Calculated properties

| compound | symmetry | system | theory | remark | result | lab value |
|---|---|---|---|---|---|---|
| HfSn4Se9Te | P3m1, No. 156 | - | PET-MAD-S 1.6 (machine-learned potential) | doubtful: it includes the strain energy of another functional's geometry | formation energy -0.58 eV/atom | - |
| Ru2CuAl3 | Cmmm | - | GGA-PBEsol | - | near-Fermi-level density of states (DOS, window half-width ≈ 0.2 eV) 0.317 states/eV per atom | - |
| RbCa2O6At | R-3, No. 148 | - | r2SCAN+D3(BJ)-ATM | - | total (electronic + ionic) dielectric constant 8.9 | - |
| Al5PSb4 | I-4, No. 82 | biaxially strained by +1.2% in the (001) plane | GGA-PBEsol | - | softest optical mode frequency at q = 0 (negative if unstable) 80.35 cm-1; mean phonon thermal conductivity κ_ph at a temperature of 300 K 24.03 W m-1 K-1; basal-plane (⊥ c) lattice thermal conductivity at T = 300 K 24.27 W m-1 K-1; c-axis lattice thermal conductivity at 300 K 23.56 W m-1 K-1; directionally averaged lattice thermal conductivity at 300 K without isotope scattering 24.40 W m-1 K-1 | - |
| Y2Ge2O7 | C2/m | -1% biaxial strain in the (001) plane | CHGNet 0.3.0+D3(BJ) (machine-learned potential) | - | strain energy 1.123 meV/atom; half-trace of the in-plane stress tensor (compression negative) -1.241 GPa | - |
| Al3AsSb2 | I-4m2, No. 119 | [001] axis strained uniaxially by -3% | PBEsol+D3(BJ) | - | volume 26.0 A^3/atom | - |
| Pb3ZnSe4 | I-42m | on the lattice of Hg3ZnSe4 | SevenNet-0 (machine-learned potential) | - | softest optical mode frequency at q = 0 (negative if unstable) -54.86 cm-1 | - |
| Mg2Y3Sc | P4/mmm, No. 123 | [100] axis strained uniaxially by +3% | PET-OMAD-S (machine-learned potential) | without LO-TO splitting | highest optical phonon frequency at Γ 216 cm-1 | - |
| TiTaWAg | P4mm | - | r²SCAN | - | near-Fermi-level density of states (DOS, window half-width ≈ 0.2 eV) 0.949 states/eV per atom; mean carrier speed at the Fermi energy 3.338 10⁵ m/s; Drude plasma energy ħω_p averaged over directions 4.521 eV; basal-plane Drude plasma energy ħω_p 4.276 eV; c-axis Drude plasma frequency 4.976 eV; direction-averaged ρλ 9.460 10⁻¹⁶ Ω m² | - |
| Ca2Cu4SeS3 | Cm, No. 8 | - | PBEsol+D3(BJ) | doubtful: it includes the strain energy of another functional's geometry | formation energy -1.00 eV/atom | - |
| MgCdHgS3 | P3m1 | - | GGA-PBEsol | - | volume 24.3 A^3/atom | - |
| V5Pb | Cmmm, No. 65 | - | r²SCAN | without LO-TO splitting | highest optical phonon frequency at Γ 320 cm-1 | - |
| Ca3AlO | Pm-3m | -1% uniaxial strain along [110] | HSE | - | theoretical E_g 0.00 eV | - |
| wakefieldite (YVO4) | - | - | r²SCAN | without LO-TO splitting | highest optical phonon frequency at Γ 916 cm-1 | highest zone-centre phonon 891.1 cm⁻¹ (Raman) |
| BeCd3SeTe3 | Cm, No. 8 | - | DD-PBE0 | - | theoretical E_g 1.60 eV | - |
| BaSrCa2Sn2 | Pmn21, No. 31 | - | LMBJ | - | theoretical E_g 0.58 eV | - |
| δ′-Ti2N | I41/amd | -1% biaxial strain in the (100) plane | PET-OMAD-S (machine-learned potential) | - | strain energy 2.538 meV/atom; half-trace of the in-plane stress tensor (compression negative) -3.289 GPa | - |
| YCuOS | P4/nmm, No. 129 | under 5 GPa pressure | HSE | - | unit cell dimension a 3.768 Å; unit-cell parameter c 8.185 Å; crystallographic density D_x 5.729 g/cm³; average nearest-neighbor distance 2.288 Å; mean S-site bond distance (CN = 4) 2.380 Å | - |
| LaNi2Al3 | P6/mmm | - | r2SCAN+rVV10 | - | volume 16.7 A^3/atom | LaNi2Al3 (Cmcm): volume 17.06 Å³/atom (diffraction) |
| LiHfPtGa | F-43m, No. 216 | - | MACE-MPA-0 (machine-learned potential) | - | volume 15.5 A^3/atom | - |
| WAgPtNi | I-4m2 | - | PBEsol+DMFT | - | max. long-lived d moment (PM state) 0.068 Bohr magnetons; max. instantaneous d moment 1.034 Bohr magnetons; quasiparticle mass enhancement 1.101 | - |
| LaCo2B2 | I4/mmm, No. 139 | (001) plane strained biaxially by -3%, remaining dimensions unchanged | GGA-PBEsol | - | electron-phonon resistivity at 300 K 17.1 μΩ cm | unstrained LaCo2B2 (I4/mmm): resistivity 70 μΩ cm (polycrystal, 300 K, DC four-probe) |
| IrIn6 | P4/mmm, No. 123 | - | HISS | doubtful | near-Fermi-level density of states (DOS, window half-width ≈ 0.2 eV) 0.408 states/eV per atom | - |
| ScAgSe2 | P2/m, No. 10 | - | vdW-DF2 | - | effective mass of electrons 0.80 m_0 | - |